zinc-blende CdTe in F-43m, -1% uniaxial strain along [111] / DFT (PBE) / mean atomic volume 37 A^3/atom [measured: unstrained CdTe (F-43m): volume 34.01 Å³/atom (diffraction)]
Mo5B6 in Cmmm / DFT (PBEsol) / mean atomic volume 10 A^3/atom
AlB3N4 in Imm2, #44, at 6 GPa / PET-MAD-S 1.6+D3(BJ) (machine-learned potential) / mean atomic volume 9 A^3/atom
Ti2N2O in Cmc21 / r2SCAN meta-GGA / mean atomic volume 16 A^3/atom
LuAuSn in P6_3mc, #186 / MACE-MPA-0 (machine-learned potential) / mean atomic volume 23 A^3/atom [measured: LuAuSn (F-43m): volume 23.58 Å³/atom (diffraction)]
Co3Ni2Si10 in R-3m, #166, -1% uniaxial strain along [1-100] / DFT (PBEsol) / mean atomic volume 13 A^3/atom
ZnSnO3 in R3c / PET-OMAD-S (machine-learned potential) / mean atomic volume 11 A^3/atom
MgHgS2 in P-4m2, -3.6% biaxial strain in the (001) plane / DFT (PBEsol) / mean atomic volume 23 A^3/atom
BaNi2GaSi in I4mm / DFT (PBE) / mean atomic volume 20 A^3/atom
CuMoN2 in P6_3/mmc, #194 / DFT (PBEsol) / mean atomic volume 10 A^3/atom
B2 RuAl, +1.2% biaxial strain in the (001) plane / DFT (PBE) / mean atomic volume 14 A^3/atom [measured: unstrained RuAl (Pm-3m): volume 13.39 Å³/atom (diffraction)]
Zn4SiS6 in Cc, #9 / DFT (PBEsol) / mean atomic volume 19 A^3/atom
SnSi3CGe3 in Cm, #8, +3% biaxial strain in the (001) plane / DFT (PBE) / mean atomic volume 21 A^3/atom
HfZrGe2O8 in I-4, #82 / SevenNet-l3i5+D3(BJ) (machine-learned potential) / mean atomic volume 11 A^3/atom
Sn3Ge4SeTe6 in Cm, #8, -2% biaxial strain in the (001) plane / DFT (PBEsol) / mean atomic volume 27 A^3/atom
Ag2Cu2Al in R3m, +3.6% uniaxial strain along [0001] / DFT (PBEsol) / mean atomic volume 15 A^3/atom
ScKO2 in P6_3/mmc, #194, at 1.5 GPa / PET-OMAD-S+D3(BJ) (machine-learned potential) / mean atomic volume 15 A^3/atom
Pb2ZrTiO6 in P4mm, -1% biaxial strain in the (001) plane / SevenNet-l3i5+D3(BJ) (machine-learned potential) / mean atomic volume 14 A^3/atom
GeSiC2 in P3m1, +1% biaxial strain in the (0001) plane / r2SCAN meta-GGA / mean atomic volume 11 A^3/atom
SnSi9 in R3m, #160 / GFN1-xTB (tight binding) / mean atomic volume 23 A^3/atom
Li2TaNbO6 in R3, #146, +1% biaxial strain in the (0001) plane / PET-MAD-S 1.6 (machine-learned potential) / mean atomic volume 11 A^3/atom
MnFeCr4S8 in F-43m, #216, -1% uniaxial strain along [110] / DFT (PBEsol) (remark: not the ground state) / mean atomic volume 17 A^3/atom
La4B2N5 in C2/m, #12, +1.6% uniaxial strain along [100] / DFT (PBEsol) / mean atomic volume 15 A^3/atom
LaPt2Si in R-3m, #166, +2% uniaxial strain along [11-20] / DFT (PBEsol) / mean atomic volume 20 A^3/atom